First-principles data

## C$_3$N$_4$Ti$_7$ (space group No. 160)
LDA results
density of states N(E) averaged over approximately E$_F$ ± 0.4 eV: 0.325 states/eV per atom

## wurtzite indium antimonide (space group No. 186)
HSEsol results
calculated band-gap energy: 0.0 eV
experiment: InSb (sphalerite, F-43m): band gap 0.17 eV (300 K, direct)

## Mg2ZnO3 (space group I4/mmm), under +1.6% of biaxial strain in the (001) plane
PBEsol results
a-axis length: 3.044 Å
c: 12.52 Å

## IrNiSi2 (space group Pmc21), (010) surface, 6.0 Å film
PBE results
density of states N(E) averaged over approximately E$_F$ ± 0.2 eV: 0.633 states/eV per atom

## Ga$_2$In$_2$Se$_3$Te (space group No. 156), As-on-Se substitution (AsSe) (site 1 of 3), site fraction 1/12
LDA results
calculated gap between the highest occupied and lowest unoccupied levels: 0.000 eV

## S$_3$TaTeW, sheet
LDA results
density of states N(E) averaged over approximately E$_F$ ± 0.4 eV: 0.487 states/eV per atom

## HfRu, (110) film, t ≈ 9 Å, outermost Hf atoms replaced with Zr
PBEsol results
work function: 4.3 eV

## CSi$_3$ (space group No. 160), (11$\bar{2}$0) surface, d$_{slab}$ = 9.9 Å
PBEsol results
mean nearest-neighbor separation: 2.000 Å
slab thickness d between the centres of the outermost atoms: 9.916 Å
shortest interatomic distance: 1.830 Å

## CN$_2$Ta$_3$ (space group No. 38), (0 1 0) surface, d$_{slab}$ = 18.3 Å
PBEsol results
work function: 4.5 eV

## ordered In$_{0.25}$Al$_{0.75}$N (space group No. 156), (11$\bar{2}$0) surface, d$_{slab}$ = 6.4 Å
HSE06@PBE results
IP: 6.3 eV

## ordered Mg$_{0.5}$Cd$_{0.5}$Ag (space group No. 225)
PBEsol results
volume: 18 Å3/atom
experiment: volume 18.29 Å³/atom (diffraction)

## Co$_2$InNa$_3$O$_6$ (space group No. 12)
PBEsol results
electron effective mass m*: 1.97 m_0

## ordered W$_{0.5}$Mo$_{0.5}$Te$_2$ (space group No. 59), sheet, 1L nanosheet
LDA results
formation energy per atom: 0.0 eV/atom

## ordered Mg$_{0.25}$Zn$_{0.75}$O, (010) film, ~8 Å thick ({110} of the parent tetragonal lattice)
PBE results
a-axis length: 3.292 Å
lattice constant b: 7.890 Å
mean nearest-neighbor separation: 1.910 Å
thickness t measured between outermost atomic centres: 6.959 Å

## Al5PAs4 (space group R3m), (11-20) surface, 8.0 Å film
PBE results
IP: 5.4 eV

## MgO$_2$Pb (space group No. 99), sheet, layer count 2
rev-vdW-DF2 results
cleavage energy E$_{cl}$: 0.2 J/m^2

## ordered Cd$_{0.75}$Zn$_{0.25}$Se (space group No. 156), (11$\bar{2}$0) surface, d$_{slab}$ = 4.2 Å
LDA results
remark: doubtful: it includes the strain energy of another functional's geometry
surface energy: 0.3 J/m^2

## chalcopyrite ZnSnP2 (space group I-42d)
HSE06 results
calculated max. energy gap near E$_F$: 1.747 eV
calculated gap between the highest occupied and lowest unoccupied levels: 1.747 eV
experiment: band gap 1.45 eV (chalcopyrite)

## AlInO$_3$ (space group No. 160), neutral In vacancy (VIn), 35-atom supercell
PBE+D3(BJ) results
total magnetic moment per cell: 3 Bohr magnetons
max. atomic spin moment m$_s$: 0.343 Bohr magnetons

## tantalum pentoxide (space group No. 65), (1 1 0) surface, d$_{slab}$ = 11.1 Å
PBE results
E$_{vac}$ − E$_{CBM}$: 4.1 eV
experiment: Ta2O5 (phase not stated): electron affinity 3.3 eV

## 2H-tungsten diselenide, S-on-Se substitution (SSe), site fraction 1/16
LDA results
remark: doubtful: it includes the strain energy of another functional's geometry
substitution energy E$_{sub}$: -0.8 eV

## ordered HgS$_{0.5}$Te$_{0.5}$ (space group No. 156), (11$\bar{2}$0) surface, d$_{slab}$ = 6.6 Å
PBEsol results
mean nearest-neighbor separation: 2.569 Å
slab thickness d between the centres of the outermost atoms: 4.991 Å
shortest interatomic distance: 2.470 Å

## Y3ErNi4Sb4 (space group P-43m)
PET-OMat-S (machine-learned potential) results
G$_{VRH}$: 60.06 GPa
E$_{Hill}$: 148.1 GPa
highest Γ-point phonon frequency of the simulation cell: 199.7 cm⁻¹
mixing energy relative to ErNiSb and YNiSb in the F$\bar{4}$3m structure: 0.140 meV atom⁻¹
Poisson's ratio (Voigt–Reuss–Hill average): 0.233
isotropic aggregate V$_P$: 4.788 km/s

## BeCuIrLi (space group No. 216), Pt-on-Cu substitution (PtCu), site fraction 1/8
PET-OMAD-S (machine-learned potential) results
substitution energy E$_{sub}$: -1.0 eV

## Br$_3$Cd$_3$Cl$_5$Hg (space group No. 8)
HSE06@PBE results
calculated E$_g$ (direct): 3.519 eV

## N$_5$NbTi$_2$Zr$_2$ (space group No. 12), (1 0 0) surface, d$_{slab}$ = 4.5 Å
r²SCAN results
remark: doubtful: it includes the strain energy of another functional's geometry
surface energy: 2.7 J/m^2

## beta-brass (CuZn) (space group Pm-3m)
MACE-MPA-0 (machine-learned potential) results
volume: 13 Å3/atom
experiment: volume 12.77 Å³/atom (diffraction)

## Sn3HfO8 (space group Pmmm)
MACE-MPA-0 (machine-learned potential) results
volume: 13 Å3/atom

## ordered Ta$_{0.5}$Nb$_{0.5}$P (space group No. 8), (0 1 0) surface, d$_{slab}$ = 8.3 Å
PBEsol results
work function: 4.7 eV

## Ru2CoSn (space group Fm-3m), (110) surface, 6.5 Å film
PBE results
density of states N(E) averaged over approximately E$_F$ ± 0.2 eV: 1.578 states/eV per atom
spin polarisation of the electronic states near the Fermi level: -35.96 %
max. atomic spin moment m$_s$: 1.781 Bohr magnetons

## ordered Sn$_{0.25}$Si$_{0.25}$Ge$_{0.5}$ (space group No. 115), neutral Si vacancy (VSi), 32-atom supercell, elemental reference states
revPBE+D3(BJ) results
remark: doubtful: it includes the strain energy of another functional's geometry
formation energy E$_f$: 1.7 eV

## As$_4$Na$_4$PdPt (space group No. 12), (1 0 0) surface, d$_{slab}$ = 6.8 Å
PBE results
mean nearest-neighbor separation: 2.712 Å
slab thickness d between the centres of the outermost atoms: 5.098 Å
shortest interatomic distance: 2.489 Å